We ran GGA-PBEsol on Al4GaN4As [I-4m2] (-1.5% uniaxial strain along [001]) and found that its atomic volume is 12 Å³ per atom.

We ran rev-vdW-DF2 on RuPt₉Mg₂ [P4/mmm, No. 123] and found that its atomic volume is 15 Å³ per atom.

Experiment gives Hg2SO4 (P2/c) a volume of 16.61 Å³/atom (diffraction). We ran MACE-MPA-0+D3(BJ) (machine-learned potential) on Hg₂SO₄ [P2/c, No. 13] and found that its atomic volume is 17 Å³ per atom.

When SeO₂Cl₂ [Fdd2, No. 43] is calculated with r²SCAN+D3(BJ), the atomic volume is 22 Å³ per atom.

When GaAl₂P₂As [I4mm, No. 107] is calculated with GGA-PBEsol, the atomic volume is 17 Å³ per atom.

When PtLaCd₂ [Cmcm, No. 63] is calculated with PET-MAD-S 1.6 (machine-learned potential), the atomic volume is 23 Å³ per atom.

We ran LDA on In₂AgSc [Fm-3m, No. 225] and found that its atomic volume is 20 Å³ per atom.

When Bi₂Ag [P-3m1, No. 164] is calculated with GGA-PBEsol, the atomic volume is 27 Å³ per atom.

We ran GGA-PBEsol on ordered Al₀.₅Ga₀.₅N [P3m1, No. 156] and found that its atomic volume is 11 Å³ per atom.

When TiZrAs₂Se₂ [Imm2, No. 44] is calculated with GGA-PBEsol, the atomic volume is 19 Å³ per atom.

When Pb₄GeSTe₄ [I4mm, No. 107] is calculated with SevenNet-0 (machine-learned potential), the atomic volume is 33 Å³ per atom.

When Ag2O (Pn-3m) is measured, the volume is 17.98 Å³/atom (diffraction). We ran SOGGA11 on Ag₂O [R-3m, No. 166] and found that its atomic volume is 15 Å³ per atom.

When TaKF₆ [P4₂/mcm, No. 132] is calculated with r²SCAN, the atomic volume is 17 Å³ per atom.

When Ga7P2As4Sb [R3m] is calculated with HSE, the atomic volume is 23 Å³ per atom.

We ran GGA-PBEsol on Sn₂MgCaO₆ [Pmn2₁, No. 31] and found that its atomic volume is 12 Å³ per atom.

In experiments on TiTe (P63/mmc), the volume is 20.34 Å³/atom (diffraction). We ran GGA-PBEsol on TiTe [P-6m2, No. 187] and found that its atomic volume is 20 Å³ per atom.

We ran r²SCAN on Al₆Ag₂NiIr [Amm2, No. 38] and found that its atomic volume is 15 Å³ per atom.

We ran EAM (force field) on Al₆NiPtTi₄ [Imm2, No. 44] (biaxial ε∥ = +1%, (001) plane) and found that its atomic volume is 16 Å³ per atom.

We ran PET-MAD-S 1.6 (machine-learned potential) on Ga₄InHg₂ [C2/m, No. 12] and found that its atomic volume is 21 Å³ per atom.

We ran r²SCAN on CoRhAl [F-43m] and found that its atomic volume is 16 Å³ per atom.

As measured, C6Cl4O2 (P21/c) at ambient pressure has a volume of 17.01 Å³/atom (100 K, diffraction). We ran rVV10 on chloranil (C₆Cl₄O₂) (at 4.5 GPa) and found that its atomic volume is 14 Å³ per atom.

When AlVSc₂O₆ [R3, No. 146] is calculated with SevenNet-l3i5 (machine-learned potential), the atomic volume is 11 Å³ per atom.

We ran r²SCAN+rVV10 on Sn2ZrS4Te2 [P-3m1] (-1.5% uniaxial strain along [11-20]) and found that its atomic volume is 26 Å³ per atom.

When K₄Au₂PBi [Amm2, No. 38] is calculated with GGA-PBEsol, the atomic volume is 31 Å³ per atom.